Calculated properties

We ran TM on a TiBaO₃(001) slab [C2/c, #15] (slab thickness = 11.9 Å) (remark: doubtful: it includes the strain energy of another functional's geometry) and found that its surface energy is 0.63 J/m2.
When an ordered AlP₀.₂₅As₀.₅Sb₀.₂₅(100) slab [I4̄2m, #121] (slab thickness = 8.6 Å) is calculated with DFT (PBEsol), the work function is 4.88 eV.
We ran MS1 on FrRbK2Br2Cl2 [P2/m] and found that its energy of formation is -1.98 eV/atom.
We ran rev-vdW-DF2 on Fe at the Sn position in a sheet of SnSeTe (substitution level 1/8) and found that its work function is 5.27 eV.
When Fr₃HF₂ [P3̄m1, #164] is calculated with DFT (PBEsol), the volume is 29.5 Å³/atom.
When Sn at the Pb position (site 1 of 4) in Pb₇S₅Se₂ [C2/m, #12] (substitution level 1/21) is calculated with DFT (r2SCAN), the substitution energy is 0.60 eV.
When a Cu₅Mg(101̄0) slab [R32, #155] (slab thickness = 3.9 Å) is calculated with BEEF-vdW, the work function is 4.09 eV.
When Sr4BiTe2Br [I4/mmm] is calculated with DFT (PBEsol), the lowest optical phonon at the zone centre (negative if imaginary) is 43.71 cm⁻¹.
When Ta at the Cu position (site 1 of 2) in kesterite-type ZnCu₂GeS₄ (substitution level 1/10) is calculated with DFT (r2SCAN) (remark: doubtful: the moment doesn't fit the electron count, so bands are partly filled on this k-mesh), the net spin moment of the cell is 0.667 μB and the largest spin moment on one atom is 0.476 μB.
We ran HISS on a neutral Ga vacancy (site 1 of 4) in AlGa₂N₃ [Pm, #6] (cell size N_atoms = 48) and found that its theoretical widest gap near the Fermi level is 1.349 eV, its theoretical gap between filled and empty levels is 1.140 eV, its net spin moment of the cell is 3 μB and its largest spin moment on one atom is 0.687 μB. As measured, AlGa2N3 (alloy, P63mc) has a band gap of 4.09 eV (film, photoluminescence peak).
We ran DFT (PBEsol) on a Ga₂InP₃(100) slab [C2, #5] (slab thickness = 5.9 Å) and found that its ionization energy is 5.22 eV.
When a neutral Rh antisite on the Sn site in SnRh₃ [P6₃/mmc, #194] (supercell size: 24 atoms, chemical potential limit: Sn-rich) is calculated with hybrid DFT (HSE06) (remark: doubtful: it includes the strain energy of another functional's geometry), the defect formation energy is 3.04 eV.
When a neutral Zr antisite on the Ti site (site 2 of 2) in MoZr₂Ti₂C₅ [R3m, #160] (40-atom supercell, referenced to the pure elements) is calculated with BEEF-vdW (remark: doubtful: it includes the strain energy of another functional's geometry), the defect formation energy is 0.07 eV.
When L10 FeNi [P4/mmm, #123] is calculated with DFT (PBEsol), the volume is 10.9 Å³/atom. Experiment gives it a volume of 11.49 Å³/atom (diffraction).
We ran DFT (r2SCAN) on neutral Ne at an interstitial site in V₅Cs₂O₁₃ [I4mm, #107] (40-atom supercell, referenced to the pure elements) and found that its defect formation energy is -0.04 eV.
We ran DFT (PBEsol) on a neutral Zn-on-W antisite in HfWZn4 [F-43m] (24-atom cell, from the pure elements) and found that its defect formation energy is -0.36 eV.
When a neutral Ba antisite on the Sr site in Ga₂Zn₂SrBa₂ [R3̄m, #166] (28-atom supercell, referenced to the pure elements) is calculated with PET-OMAD-S (machine-learned potential), the defect formation energy is 0.24 eV.
When a Li₃BrI₂(100) slab [Imm2, #44] (slab thickness = 10.9 Å) is calculated with HSE12s, the electron affinity is 1.83 eV.
When TlRbCsSb [Imm2, #44] is calculated with HSEsol, the theoretical band gap is 0.35 eV.
When a neutral N vacancy (site 3 of 4) in ordered Hf₁.₅Zr₁.₅NbN₄ [C2/m, #12] (48-atom supercell, referenced to the pure elements) is calculated with DFT (PBEsol) (remark: doubtful: it relaxed to a cell whose proportions differ from the given one's by over 8%), the defect formation energy is 3.51 eV.
We ran r2SCAN+rVV10 on a neutral As vacancy in IrAsTe [P2₁3, #198] (48-atom supercell, referenced to the pure elements) (remark: doubtful: it includes the strain energy of another functional's geometry) and found that its defect formation energy is 4.18 eV.
When LaAlS3 [R-3c] is calculated with B3LYP (remark: doubtful: the cell and its end members may not have kept one structure), the energy of mixing from La2S3 and Al2S3 in the R-3c structure is 85.34 meV/atom.
When Si substituting for As in CuZnAs [Cmc21] (1 in 8) is calculated with r2SCAN+D3(BJ)-ATM, the substitution energy is 0.40 eV.
When CdSbO₂Cl [P2₁/m, #11] is calculated with DFT (LDA), the mean electron mass is 0.74 m_e.
We ran DFT (PBEsol) on a (100)-cut slab of Pt₅Rh (thickness ~10 Å, Pd replacing the outermost Pt atoms) and found that its mean distance to the nearest neighbour is 2.696 Å, its height between the outermost atoms is 7.684 Å and its distance from a replaced site to the nearest atom of the rest of the film is 2.695 Å.
When an Ir₃Y₂LaMg₃(010) slab [Amm2, #38] (slab thickness = 12.5 Å) is calculated with r2SCAN+SOC, the theoretical band gap is 0.00 eV.
When a 2D sheet of AlInTe₃ [R3m, #160] (2-layer) is calculated with optB88-vdW, the cleavage energy is 0.39 J/m2.
When a (100)-cut slab of CaRbSb (thickness ≈ 11 Å) is calculated with hybrid DFT (HSE06), the theoretical band gap is 1.61 eV.
When a PdRuLa₂(110) slab [Fm3̄m, #225] (slab thickness = 12.6 Å) is calculated with DFT (PBEsol), the surface energy is 0.89 J/m2.
We ran DFT (PBEsol) on a Cu₂AgMg₃(110) slab [P4/mmm, #123] (slab thickness = 6.6 Å) and found that its work function is 4.00 eV.
When TaFePb₂O₆ [Amm2, #38] is calculated with vdW-DF (remark: not the ground state; doubtful: the moment doesn't fit the electron count, so bands are partly filled on this k-mesh), the largest spin moment on one atom is 3.848 μB. In experiments on TaFePb2O6 (alloy, R3m), the ordered moment is 3.08 μB (for Fe, 10 K, neutron powder diffraction).
We ran DFT (r2SCAN) on Pt at the Co position (site 3 of 4) in Co₇RuNb₂Ta₂ [C2/m, #12] (substitution level 1/21) and found that its substitution energy is -0.69 eV.